1. KTaO3 (Pm-3m), temperature: 300: Boltzmann equation in the hybrid HSE06 mean lattice thermal conductivity at 300 K by the Boltzmann equation in HSE06 6.43 W/(m K), lattice thermal conductivity in its worst direction at 300 K by the Boltzmann equation in HSE06 6.43 W/(m K), ratio of the best direction's lattice thermal conductivity to the worst's at 300 K by the Boltzmann equation in HSE06 1.00, mean width of the phonons, as a share of their frequency, at 300 K by the Boltzmann equation in HSE06 4.69 %, share of the lattice thermal conductivity that is tunnelling between modes at 300 K by the Boltzmann equation in HSE06 10.31 % [measured: thermal conductivity = 13.1 W/(m K) (300 K)]
2. rhombohedral Sn4As (R-3m): r²SCAN spin polarisation of the current, negative for the minority spin 0.00 %, lowest plasma frequency of any direction 5.57 eV, highest plasma frequency of any direction 6.90 eV, resistivity times mean free path 13.4 10⁻¹⁶ Ω m², resistivity times mean free path, along the best axis 11.9 10⁻¹⁶ Ω m², resistivity times mean free path, along the worst axis 17.7 10⁻¹⁶ Ω m²
3. CsHgGaSe3 (C2/c): HSE06 calculated band gap 2.02 eV
4. monoclinic CrGa5Mn4Ag5Te15 (Cm): HSE06 energy above competing phases 35 meV/atom